PtAu (space group R-3m)
functional: DFT-r2SCAN
cell volume per atom: 16.3 Å³/atom

GePb3Si6 (space group R3m, No. 160)
functional: rev-vdW-DF2
cell volume per atom: 27.0 Å³/atom

AlCa2Mg3 (space group R-3m, No. 166)
functional: DFT-PBEsol
cell volume per atom: 25.6 Å³/atom

SSc4 (space group R-3m, No. 166)
functional: DFT-HSE06
cell volume per atom: 22.8 Å³/atom

NbTa2W5 (space group Pmm2, No. 25)
functional: MS-B86bl
cell volume per atom: 16.7 Å³/atom

Cu3Au-type CdPt3, under biaxial strain of -0.8% in the (001) plane
functional: DFT-HSE06
cell volume per atom: 15.9 Å³/atom

ZrPd4Pt4 (space group Cm)
functional: DFT-PBEsol
cell volume per atom: 15.2 Å³/atom

Po2SSeZn4 (space group I-4, No. 82)
functional: PET-MAD-S 1.6 (machine-learned potential)
cell volume per atom: 25.8 Å³/atom

β-bismuth tetratitanate
functional: BEEF-vdW
cell volume per atom: 12.7 Å³/atom
lab value: volume 12.24 Å³/atom (diffraction)

MgSn5 (space group P-6m2)
functional: DFT-HSE06
cell volume per atom: 26.1 Å³/atom

L12 trititanium aluminide
functional: DFT (LDA)
cell volume per atom: 15.5 Å³/atom
lab value: Ti3Al (P63/mmc): volume 16.72 Å³/atom (300 K, diffraction)

AsGaNSb (space group Pmn2_1, No. 31)
functional: r²SCAN+rVV10
cell volume per atom: 19.5 Å³/atom

AgRbSeTe2 (space group C2/c, No. 15)
functional: DFT-PBEsol
cell volume per atom: 31.6 Å³/atom

CaRhZn2 (space group R3m, No. 160)
functional: DFT-r2SCAN
cell volume per atom: 20.3 Å³/atom

Al2CTe (space group P-4m2, No. 115)
functional: DFT-r2SCAN
cell volume per atom: 18.8 Å³/atom

L12 InPt3 (space group Pm-3m, No. 221), under biaxial strain of -0.8% in the (111) plane
functional: DFT-r2SCAN
cell volume per atom: 16.0 Å³/atom
lab value: unstrained InPt3 (Pm-3m): volume 15.86 Å³/atom (diffraction)

RbMgTlF4 (space group I4mm)
functional: SevenNet-l3i5 (machine-learned potential)
cell volume per atom: 17.2 Å³/atom

CuInPt2 (space group Fm-3m, No. 225)
functional: DFT (LDA)
cell volume per atom: 15.0 Å³/atom

CsSbSr (space group P4/nmm, No. 129)
functional: optB88-vdW
cell volume per atom: 47.0 Å³/atom

Hf2OZr2 (space group P-3m1, No. 164)
functional: r²SCAN+D3(BJ)
cell volume per atom: 18.5 Å³/atom

AlN3ScY (space group P3m1, No. 156), +2.4% strain applied along the [1-100] axis
functional: DFT-PBEsol
cell volume per atom: 11.4 Å³/atom

ordered Ge0.125Si0.875 (space group Amm2, No. 38)
functional: GFN1-xTB (tight binding)
cell volume per atom: 22.3 Å³/atom

Bi2CuO6Ru (space group R3, No. 146), at p = 2 GPa
functional: HISS
remark: not the ground state
cell volume per atom: 13.0 Å³/atom

strontium hexafluorotitanate (space group R-3m, No. 166), under biaxial strain of -1.5% in the (0001) plane
functional: DFT-r2SCAN
cell volume per atom: 12.6 Å³/atom

lithium peroxide (space group P4_2/mnm, No. 136), +1.6% strain applied along the [100] axis
functional: PET-OMat-S (machine-learned potential)
cell volume per atom: 9.9 Å³/atom
lab value: unstrained LiO (P63/mmc): volume 8.47 Å³/atom (diffraction)

PbGeTe4 (space group I422)
functional: r²SCAN+SOC
cell volume per atom: 31.3 Å³/atom

Ga2NbPd2Zr (space group Pm, No. 6)
functional: DFT-r2SCAN
cell volume per atom: 16.2 Å³/atom

Ca6FNSn2 (space group Fm-3m, No. 225)
functional: SevenNet-0 (machine-learned potential)
cell volume per atom: 23.8 Å³/atom

Ni2PtW (space group I-4m2, No. 119)
functional: vdW-DF3-opt2
cell volume per atom: 12.9 Å³/atom

BeCdGeO2S2 (space group C2, No. 5)
functional: DFT-PBEsol
cell volume per atom: 15.7 Å³/atom

PtTa4 (space group C2/m, No. 12)
functional: PET-OMat-S (machine-learned potential)
cell volume per atom: 17.6 Å³/atom

Ba3Ga4O9 (space group R-3m, No. 166)
functional: DFT-r2SCAN
cell volume per atom: 12.7 Å³/atom